DFT results

| Compound | Symmetry | Case | experiment | Method | Remark | Result |
|---|---|---|---|---|---|---|
| gallium(II) sulfide | - | two-dimensional structure | - | PBEsol | - | wavenumber of the lowest-lying optical phonon at the Brillouin zone centre (negative if imaginary) 75.04 1/cm |
| trigonal MnZnO2 | P3m1, No. 156 | (0001) plane strained biaxially by +1.5% | - | PBE | - | density of states within about 0.2 eV of the Fermi energy 0.099 states/eV per atom; spin polarisation near the Fermi level 78.46 %; largest single-site spin moment (m_max) 4.511 μB |
| monoclinic Na2FeSe2O8 | C2/c, No. 15 | - | - | PBE+U | - | lattice parameter a 10.56 angstrom; length of lattice vector b 8.526 angstrom; cell parameter along the c axis 9.507 angstrom; lattice parameter β (conventional cell) 118.9 degrees |
| tetragonal ScInN2 | P4/mmm, No. 123 | - | - | PW91 | - | bulk elastic modulus 179 GPa |
| monoclinic Pd2CuAg | C2/m, No. 12 | - | - | PET-OMat-S (machine-learned potential) | without LO-TO splitting | maximum zone-center phonon frequency (no LO-TO splitting) 212 1/cm |
| tetragonal Fe2Co3Ni3 | P4mm, No. 99 | - | - | EAM (force field) | - | second-order elastic constant C44 107.5 GPa |
| rhombohedral InGaSeTe | R3m, No. 160 | - | - | rev-vdW-DF2 | doubtful: it includes the strain energy of another functional's geometry | heat of formation -0.34 eV per atom |
| TaTi2Al6 | C222 | - | - | PET-OMat-S (machine-learned potential) | - | wavenumber of the lowest-lying optical phonon at the Brillouin zone centre (negative if imaginary) -89.51 1/cm |
| hexagonal Tm2CoGa3 | P6_3/mmc, No. 194 | - | - | PBE | - | lattice parameter a 5.434 angstrom; cell parameter along the c axis 8.375 angstrom |
| orthorhombic Pt2NiAg2Cu7 | Pmmm, No. 47 | - | - | EAM (force field) | - | mean atomic volume 12.9 Å3/atom |
| 2H-gallium antimonide | - | - | - | SCAN | - | mean atomic volume 28.7 Å3/atom |
| trigonal Hf2Zr | P-3m1, No. 164 | at a pressure of 1 GPa | - | AM05 | - | density of states within about 0.2 eV of the Fermi energy 0.863 states/eV per atom |
| Ti2SeS | Imm2 | +1.5% biaxial strain in the (100) plane, other dimensions held | - | PBEsol | doubtful | density of states within about 0.2 eV of the Fermi energy 0.220 states/eV per atom |
| trigonal WNbSe2Te2 | P3m1, No. 156 | - | - | PBE+D3(BJ) | - | lattice parameter a 3.451 angstrom; cell parameter along the c axis 13.20 angstrom; mass per unit volume 8.412 g cm⁻³; average nearest-neighbour interatomic distance 2.631 angstrom |
| rocksalt indium(III) nitride | - | - | bulk modulus 170 GPa (rocksalt) | GFN1-xTB (tight binding) | - | bulk elastic modulus 122 GPa |
| tetragonal ScTaPd6 | P4/mmm, No. 123 | uniaxial [001] strain of +3% | - | PBEsol | - | E(ε) − E(0) 8.232 meV atom⁻¹; uniaxial stress (tension positive) 6.126 GPa |
| monoclinic In3Ag5O4 | Cm, No. 8 | - | - | HSE06+D3(BJ)-ATM | - | calculated band gap Eg 0.16 eV |
| rhombohedral YScIn2O6 | R3, No. 146 | - | - | mBJ | - | hole conductivity effective mass (directional harmonic mean) 1.847 m_0 |
| trigonal WVSSe3 | P3m1, No. 156 | constrained to the WMoSSe3 lattice | - | PBE+D3(BJ) | - | calculated band gap Eg 0.00 eV |
| rhombohedral BaLa2HfO6 | R32, No. 155 | at a pressure of 6 GPa | - | PBEsol | - | calculated minimum vertical band gap 2.318 eV |
| tetragonal Cr2Fe2C | P4/mmm, No. 123 | uniaxial [001] strain of -2% | - | PBE | doubtful | E(ε) − E(0) 7.972 meV atom⁻¹; uniaxial stress (tension positive) -11.92 GPa |
| orthorhombic Ti2NbMo3 | Cmmm, No. 65 | (001) plane strained biaxially by +1.2% | - | PBE | - | density of states within about 0.2 eV of the Fermi energy 1.029 states/eV per atom |
| LaOI | P4/nmm | - | band gap 4.82 eV (powder, diffuse reflectance) | PBE+D3(BJ)+SOC | - | calculated minimum vertical band gap 2.893 eV |
| ZrCl3 | P63/mcm | - | - | r2SCAN+D3(BJ) | doubtful: the k-points may have missed a band edge, or a crossing of bands | density of states within about 0.2 eV of the Fermi energy 0.063 states/eV per atom |
| monoclinic ZnAl6SiN8 | Pm, No. 6 | - | - | PBE+D3 | - | calculated minimum vertical band gap 3.898 eV |
| double perovskite Cs2AgAsCl6 | - | - | - | PBE | - | lattice parameter a 10.56 angstrom; mass per unit volume 3.728 g cm⁻³; average nearest-neighbour interatomic distance 2.795 angstrom; min. Cs–1NN distance 3.736 angstrom; distance from Cs to its farthest first-shell neighbor 3.736 angstrom |
| ZnO | - | sheet | - | PBE+D4+U | - | VBM depth below vacuum 4.51 eV |
| rhombohedral Mn4O3S3 | R32, No. 155 | (0001) plane strained biaxially by +1.5% | - | PBE | - | out-of-plane strain normal to (0001) -1.086 % |
| orthorhombic Ga3AlP4 | Amm2, No. 38 | (001) plane strained biaxially by +1% | - | GFN1-xTB (tight binding) | - | mean atomic volume 22.4 Å3/atom |
| WC-type molybdenum mononitride | - | - | - | r²SCAN | without LO-TO splitting | maximum zone-center phonon frequency (no LO-TO splitting) 504 1/cm |
| TaSiC2 | P3m1 | - | - | LDA | - | density of states within about 0.2 eV of the Fermi energy 0.230 states/eV per atom |
| fluorite-type Al2Cu | - | (001) plane strained biaxially by -1.5% | unstrained Al2Cu (I4/mcm): density 4.35 g/cm³ | PBEsol | - | mass per unit volume 4.221 g cm⁻³; average nearest-neighbour interatomic distance 2.467 angstrom; min. Al–1NN distance 2.467 angstrom; distance from Al to its farthest first-shell neighbor 2.467 angstrom; out-of-plane strain normal to (001) 1.345 % |